Computed values

* PbSi2N4 (#9): DFT-PBEsol calculated band gap Eg 0.93 eV
* Cu2Cd3P10 (R3m), -1% uniaxial strain along [1-100]: DFT-PBEsol calculated band gap Eg 0.79 eV
* GaInY2O6 (#187), uniaxial strain ε = -1% along [1-100]: HSE06@PBE calculated band gap Eg 3.80 eV
* RuCo2Cu (Imm2), -1.5% uniaxial strain along [010]: DFT-PBEsol calculated band gap Eg 0.00 eV
* Lu2Si2O7 (C2/m), +2.4% uniaxial strain along [100], other dimensions held: revPBE+D3 calculated band gap Eg 4.80 eV [experiment: unstrained Lu2Si2O7 (C2/m): optical gap = 7.15 eV (10 K, exciton peak in synchrotron VUV luminescence excitation)]
* TaWS2Se2 (P3m1): rev-vdW-DF2 calculated band gap Eg 0.00 eV
* TaHf3S3Se5, 2D slab, biaxial in-plane strain ε = +0.5%: DFT (r2SCAN) calculated band gap Eg 0.00 eV
* In2CaC2 (#10): DFT-PBE calculated band gap Eg 0.00 eV
* Mo2WNbS8 (#44), (010) in-plane biaxial strain of +3%: PBE+D3(BJ) calculated band gap Eg 0.00 eV
* NiCo2RuSi8 (#12), (100) in-plane biaxial strain of +1%: DFT-PBEsol calculated band gap Eg 0.00 eV
* NaLiBa2As2 (P-62m): DFT-PBE calculated band gap Eg 0.68 eV
* SnGe3I8 (#187): DFT (LDA) calculated band gap Eg 1.19 eV
* PtFe3B4 (#6): DFT-PBEsol calculated band gap Eg 0.00 eV
* TaHfSr2O6 (#12): LAK calculated band gap Eg 0.00 eV
* TlBr, 2D slab: WC calculated band gap Eg 2.92 eV
* In2CdMg2SiO8 (#8), (001) in-plane biaxial strain of +1.6%: PBE0@PBE calculated band gap Eg 3.66 eV
* Ta2NbCo9 (P4/mmm), at 15 GPa: DFT (r2SCAN) calculated band gap Eg 0.00 eV
* beta-Si3N4, (0001) in-plane biaxial strain of +2.4%: HSE06@PBE calculated band gap Eg 5.66 eV [experiment: unstrained Si3N4 (amorphous): band gap = 5.0 eV (stoichiometric)]
* TaYO4 (#115), pressure: 8 GPa: DFT-PBEsol calculated band gap Eg 2.31 eV [experiment: TaYO4 (P2/c): optical gap = 5.1 eV (at an unstated temperature, from absorption and luminescence, on a powder)]
* NaAgO (F-43m): hybrid DFT (HSE06) calculated band gap Eg 0.19 eV
* InYN2 (#156): hybrid DFT (HSE06) calculated band gap Eg 2.25 eV
* tetragonal ZrO2: HSE03 calculated band gap Eg 5.44 eV [experiment: band gap = 5.8 eV (tetragonal)]
* NbWS2Te2 (P3m1), +1.6% uniaxial strain along [1-100]: PBE+D3(BJ) calculated band gap Eg 0.00 eV
* Pd4Sr2As2SbP (#99), (100) in-plane biaxial strain of +0.8%: DFT (r2SCAN) calculated band gap Eg 0.00 eV
* B1 AgCl: GW (G0W0 from PBE) calculated band gap Eg 2.18 eV [experiment: band gap = 3.25 eV (NaCl-type, single crystal, indirect, optical absorption)]
* baddeleyite-type NbNO (P21/c), -1.5% biaxial strain in the (001) plane: HSE06@PBE calculated band gap Eg 3.01 eV [experiment: NbNO (P21/c): band gap = 2.1 eV (film)]
* Pb4Al2TaNbO12 (I4/mmm): DFT-PBEsol calculated band gap Eg 1.16 eV
* CuMnSb (I-4m2), -1% biaxial strain in the (001) plane: DFT-PBE calculated band gap Eg 0.00 eV [experiment: unstrained CuMnSb (F-43m): band gap = 0 eV (a metal, no gap)]
* wurtzite GaP (P63mc), +0.8% biaxial strain in the (10-10) plane: PBE0@PBE calculated band gap Eg 2.68 eV [experiment: GaP (P63mc): band gap = 2.19 eV (nanostructure, film, 10 K, photoluminescence excitation)]
* NaInO (#123), +2.4% (001) biaxial strain, out-of-plane dimension fixed: DFT-PBEsol calculated band gap Eg 0.00 eV
* Co8TiNb2Ta (#156), +1.5% [0001] uniaxial strain, lateral dimensions fixed: DFT-PBE calculated band gap Eg 0.00 eV
* Al2GaInP4 (#160), (0001) in-plane biaxial strain of -3%: vdW-DF2 calculated band gap Eg 1.00 eV